First-principles data

formula & symmetry & method & remark & result & experiment \\
\hline
monoclinic Au8In & C2/m & PET-MAD-S 1.6 (machine-learned potential) & - & Hill-averaged shear modulus GH 17.69 GPa; isotropic Young's modulus in the Voigt–Reuss–Hill (VRH) scheme 50.38 GPa; isotropic Poisson ratio (VRH) 0.424; aggregate compressional wave velocity VP 2.801 km/s; speed of sound (shear waves, polycrystal) 1.016 km/s; θD from the mean sound velocity 130.6 K & - \\
rhombohedral SnGe3Si3 & R3m & MACE-MPA-0 (machine-learned potential) & - & Hill-averaged shear modulus GH 33.29 GPa; isotropic Young's modulus in the Voigt–Reuss–Hill (VRH) scheme 85.98 GPa; C11 116.2 GPa; C12 44.66 GPa; C13 42.79 GPa; C33 126.2 GPa & - \\
cubic Cd3CoO4 & Pm-3m & PET-OMat-S (machine-learned potential) & not the ground state & Hill-averaged shear modulus GH 44.87 GPa; isotropic Young's modulus in the Voigt–Reuss–Hill (VRH) scheme 121.3 GPa; Γ-point frequency of the computational cell's topmost phonon branch 403.7 cm⁻¹; isotropic Poisson ratio (VRH) 0.352; aggregate compressional wave velocity VP 5.151 km/s; speed of sound (shear waves, polycrystal) 2.462 km/s & - \\
Zr8C3N2 & C2/m & PET-OMat-S (machine-learned potential) & - & Hill-averaged shear modulus GH 90.86 GPa; isotropic Young's modulus in the Voigt–Reuss–Hill (VRH) scheme 228.0 GPa; isotropic Poisson ratio (VRH) 0.255; aggregate compressional wave velocity VP 6.525 km/s; speed of sound (shear waves, polycrystal) 3.743 km/s; θD from the mean sound velocity 495.1 K & - \\
Co4Ga3Ge & P4/mmm & DFT-r2SCAN & doubtful & Hill-averaged shear modulus GH 69.04 GPa; isotropic Young's modulus in the Voigt–Reuss–Hill (VRH) scheme 183.8 GPa; C11 252.6 GPa; C12 148.4 GPa; C13 144.3 GPa; C33 254.2 GPa & - \\
Ti3TaIn2C2 & P3m1 & MACE-MPA-0 (machine-learned potential) & - & Hill-averaged shear modulus GH 77.20 GPa; isotropic Young's modulus in the Voigt–Reuss–Hill (VRH) scheme 196.9 GPa; C11 266.7 GPa; C12 100.6 GPa; C13 82.36 GPa; C33 253.4 GPa & - \\
monoclinic YSc3Pt4Ag4 & Cm & PET-MAD-S 1.6 (machine-learned potential) & - & Hill-averaged shear modulus GH 31.13 GPa; isotropic Young's modulus in the Voigt–Reuss–Hill (VRH) scheme 85.29 GPa; Γ-point frequency of the computational cell's topmost phonon branch 222.8 cm⁻¹; isotropic Poisson ratio (VRH) 0.370; aggregate compressional wave velocity VP 3.747 km/s; speed of sound (shear waves, polycrystal) 1.703 km/s & - \\
H3CdSI3 & P1 & rVV10 & - & Hill-averaged shear modulus GH 3.84 GPa; isotropic Young's modulus in the Voigt–Reuss–Hill (VRH) scheme 10.32 GPa; isotropic Poisson ratio (VRH) 0.343 & - \\
monoclinic Sc6AsS5 & C2/m & SevenNet-0 (machine-learned potential) & - & Hill-averaged shear modulus GH 30.00 GPa; isotropic Young's modulus in the Voigt–Reuss–Hill (VRH) scheme 80.10 GPa; isotropic Poisson ratio (VRH) 0.335; aggregate compressional wave velocity VP 5.632 km/s; speed of sound (shear waves, polycrystal) 2.805 km/s; θD from the mean sound velocity 355.4 K & - \\
tetragonal Rb2AgLiTe2 & P-4m2 & PET-MAD-S 1.6 (machine-learned potential) & - & Hill-averaged shear modulus GH 11.64 GPa; isotropic Young's modulus in the Voigt–Reuss–Hill (VRH) scheme 29.76 GPa; C11 41.53 GPa; C12 9.39 GPa; C13 16.53 GPa; C33 33.81 GPa & - \\
monoclinic Ca6SeTe5 & C2/m & PET-OMat-S (machine-learned potential) & - & Hill-averaged shear modulus GH 24.53 GPa; isotropic Young's modulus in the Voigt–Reuss–Hill (VRH) scheme 60.64 GPa; isotropic Poisson ratio (VRH) 0.236; aggregate compressional wave velocity VP 4.122 km/s; speed of sound (shear waves, polycrystal) 2.423 km/s; θD from the mean sound velocity 252.6 K & - \\
rhombohedral Co2Ag3Cu3 & R-3m & EAM (force field) & - & Hill-averaged shear modulus GH 37.91 GPa; isotropic Young's modulus in the Voigt–Reuss–Hill (VRH) scheme 103.7 GPa; C11 193.4 GPa; C12 101.7 GPa; C13 92.09 GPa; C33 214.0 GPa & - \\
tetragonal Cs2AlF5 & P4/mmm & DFT (LDA) & - & Hill-averaged shear modulus GH 21.20 GPa; isotropic Young's modulus in the Voigt–Reuss–Hill (VRH) scheme 53.85 GPa; C11 61.69 GPa; C12 9.54 GPa; C13 31.28 GPa; C33 115.9 GPa & - \\
orthorhombic TaAg3Pt5 & Imm2 & EAM (force field) & - & Hill-averaged shear modulus GH 42.33 GPa; isotropic Young's modulus in the Voigt–Reuss–Hill (VRH) scheme 118.9 GPa; Γ-point frequency of the computational cell's topmost phonon branch 190.8 cm⁻¹; isotropic Poisson ratio (VRH) 0.404; aggregate compressional wave velocity VP 3.861 km/s; speed of sound (shear waves, polycrystal) 1.551 km/s & - \\
Y2BiTe & R-3m & MACE-MPA-0 (machine-learned potential) & - & Hill-averaged shear modulus GH 27.93 GPa; isotropic Young's modulus in the Voigt–Reuss–Hill (VRH) scheme 71.46 GPa; C11 91.13 GPa; C12 30.10 GPa; C13 42.92 GPa; C33 71.89 GPa & - \\
SiC3N4 & Pm & PET-MAD-S 1.6 (machine-learned potential) & - & Hill-averaged shear modulus GH 211.4 GPa; isotropic Young's modulus in the Voigt–Reuss–Hill (VRH) scheme 500.9 GPa; Γ-point frequency of the computational cell's topmost phonon branch 1242 cm⁻¹; energy of mixing ΔE_mix (reference states: CN and SiN, both in space group Pnnm) 204.8 meV atom⁻¹; isotropic Poisson ratio (VRH) 0.185; aggregate compressional wave velocity VP 12.75 km/s & - \\
monoclinic Ni8CuAu & C2/m & PET-OMat-S (machine-learned potential) & - & Hill-averaged shear modulus GH 70.70 GPa; isotropic Young's modulus in the Voigt–Reuss–Hill (VRH) scheme 188.3 GPa; Γ-point frequency of the computational cell's topmost phonon branch 278.7 cm⁻¹; energy of mixing ΔE_mix (reference states: Ni4Cu and Ni4Au, both in space group Immm) 2.052 meV atom⁻¹; isotropic Poisson ratio (VRH) 0.332; aggregate compressional wave velocity VP 5.187 km/s & - \\
orthorhombic Mg2La2BiSbO & Cmcm & MACE-MPA-0 (machine-learned potential) & - & Hill-averaged shear modulus GH 27.58 GPa; isotropic Young's modulus in the Voigt–Reuss–Hill (VRH) scheme 71.17 GPa; Γ-point frequency of the computational cell's topmost phonon branch 270.2 cm⁻¹; energy of mixing ΔE_mix (reference states: Mg2La2Sb2O and Mg2La2Bi2O, both in space group I4/mmm) 6.756 meV atom⁻¹; isotropic Poisson ratio (VRH) 0.290; aggregate compressional wave velocity VP 3.774 km/s & - \\
Nb2Mn3Al & P63/mmc & SevenNet-0 (machine-learned potential) & - & Hill-averaged shear modulus GH 45.07 GPa; isotropic Young's modulus in the Voigt–Reuss–Hill (VRH) scheme 125.0 GPa; C11 251.9 GPa; C12 144.9 GPa; C13 146.8 GPa; C33 270.9 GPa & - \\
tetragonal Zr2MoAu & P4/mmm & PET-OMAD-S (machine-learned potential) & - & Hill-averaged shear modulus GH 41.20 GPa; isotropic Young's modulus in the Voigt–Reuss–Hill (VRH) scheme 112.6 GPa; C11 195.0 GPa; C12 124.0 GPa; C13 116.2 GPa; C33 165.2 GPa & - \\
tetragonal LaAgO & P4/nmm & DFT-PBEsol & - & Hill-averaged shear modulus GH 23.32 GPa; isotropic Young's modulus in the Voigt–Reuss–Hill (VRH) scheme 62.70 GPa; C11 112.5 GPa; C12 46.62 GPa; C13 48.42 GPa; C33 94.07 GPa & - \\
Nb2RuAl3 & P63/mmc & DFT-PBEsol & - & Hill-averaged shear modulus GH 94.82 GPa; isotropic Young's modulus in the Voigt–Reuss–Hill (VRH) scheme 241.5 GPa; C11 294.2 GPa; C12 99.96 GPa; C13 133.2 GPa; C33 280.1 GPa & - \\
rhombohedral CuAl4 & R-3m & PET-OMAD-S (machine-learned potential) & - & Hill-averaged shear modulus GH 29.61 GPa; isotropic Young's modulus in the Voigt–Reuss–Hill (VRH) scheme 79.09 GPa; C11 122.0 GPa; C12 51.60 GPa; C13 61.66 GPa; C33 129.4 GPa & - \\
monoclinic Sr3Al2Sn4 & C2/m & MACE-MPA-0 (machine-learned potential) & - & Hill-averaged shear modulus GH 17.85 GPa; isotropic Young's modulus in the Voigt–Reuss–Hill (VRH) scheme 46.08 GPa; isotropic Poisson ratio (VRH) 0.291; aggregate compressional wave velocity VP 3.516 km/s; speed of sound (shear waves, polycrystal) 1.910 km/s; θD from the mean sound velocity 204.5 K & - \\
Li2In4Bi2Se3S & C2 & DFT-r2SCAN & - & Hill-averaged shear modulus GH 15.48 GPa; isotropic Young's modulus in the Voigt–Reuss–Hill (VRH) scheme 40.39 GPa; energy of mixing ΔE_mix (reference states: LiIn2BiSe2 and LiIn2BiS2, both in space group I-4m2) 0.185 meV atom⁻¹; isotropic Poisson ratio (VRH) 0.304; aggregate compressional wave velocity VP 3.172 km/s; speed of sound (shear waves, polycrystal) 1.683 km/s & - \\
CaCo4As2 & P42/mnm & MACE-MPA-0 (machine-learned potential) & - & Hill-averaged shear modulus GH 71.98 GPa; isotropic Young's modulus in the Voigt–Reuss–Hill (VRH) scheme 184.0 GPa; C11 196.9 GPa; C12 101.8 GPa; C13 99.71 GPa; C33 258.2 GPa & - \\
monoclinic CuInSe2 & C2 & r²SCAN+D3(BJ) & - & Hill-averaged shear modulus GH 15.47 GPa; isotropic Young's modulus in the Voigt–Reuss–Hill (VRH) scheme 39.46 GPa; isotropic Poisson ratio (VRH) 0.276 & CuInSe2 (I-42d): shear modulus 21.81 GPa (polycrystal, 295 K, from pulse-echo speeds of sound), Poisson's ratio 0.35 (polycrystal, 295 K, from pulse-echo speeds of sound); CuInSe2 (chalcopyrite, I-42d): Young's modulus 68.8 GPa (ultrasound) \\
tetragonal In5P2As3 & I-4m2 & PET-OMat-S+D3(BJ) (machine-learned potential) & - & Hill-averaged shear modulus GH 27.29 GPa; isotropic Young's modulus in the Voigt–Reuss–Hill (VRH) scheme 70.67 GPa; C11 100.9 GPa; C12 26.07 GPa; C13 45.71 GPa; C33 79.92 GPa & - \\
monoclinic HfCl2Br2 & P2/c & rev-vdW-DF2 & - & Hill-averaged shear modulus GH 5.63 GPa; isotropic Young's modulus in the Voigt–Reuss–Hill (VRH) scheme 14.74 GPa; isotropic Poisson ratio (VRH) 0.308 & - \\
monoclinic BaSr5O6 & C2/m & DFT-PBEsol & - & Hill-averaged shear modulus GH 54.56 GPa; isotropic Young's modulus in the Voigt–Reuss–Hill (VRH) scheme 136.4 GPa; isotropic Poisson ratio (VRH) 0.250; aggregate compressional wave velocity VP 5.552 km/s; speed of sound (shear waves, polycrystal) 3.205 km/s & - \\
tetragonal Sr2MgZnBi4 & I-4m2 & DFT-PBEsol & - & Hill-averaged shear modulus GH 24.30 GPa; isotropic Young's modulus in the Voigt–Reuss–Hill (VRH) scheme 59.62 GPa; C11 81.93 GPa; C12 33.79 GPa; C13 19.84 GPa; C33 41.46 GPa & - \\
tetragonal Pd2NiAu & P4/mmm & EAM (force field) & - & Hill-averaged shear modulus GH 41.00 GPa; isotropic Young's modulus in the Voigt–Reuss–Hill (VRH) scheme 113.7 GPa; C11 232.5 GPa; C12 118.7 GPa; C13 154.1 GPa; C33 184.3 GPa & - \\